Ni₃Ba₄F₁₄ (space group P-62m) by DFT-r2SCAN -> largest local spin magnetic moment μ_spin 1.760 Bohr magnetons
double perovskite MoCoBa₂O₆ by DFT-PBE (remark: doubtful) -> largest local spin magnetic moment μ_spin 2.605 Bohr magnetons [lab value: ordered moment = 2 μB (for Co, 4 K, neutron diffraction)]
Nb₂Cr₂BaO₉ (space group Cmc2₁) by PBE+U -> largest local spin magnetic moment μ_spin 2.990 Bohr magnetons
GaCuF₄ (space group R-3m) by r2SCAN+rVV10 -> largest local spin magnetic moment μ_spin 0.100 Bohr magnetons
SnAl₃Co₂ (space group Fd-3m) by DFT-PBE -> largest local spin magnetic moment μ_spin 0.000 Bohr magnetons
AlFeLa₂O₆ (space group R-3), under biaxial strain of -1.5% in the (0001) plane by DFT-PBE (remark: not the ground state) -> largest local spin magnetic moment μ_spin 3.774 Bohr magnetons, total energy per atom referenced to zero strain 6.067 meV per atom, half-trace of the in-plane stress tensor (compression negative) -5.587 GPa
Cr2Te2O9 (space group Fdd2) by PBE+U -> largest local spin magnetic moment μ_spin 1.320 Bohr magnetons
Ga₃Pd₂FeHf₃ (space group P-6) by DFT-PBE -> largest local spin magnetic moment μ_spin 0.330 Bohr magnetons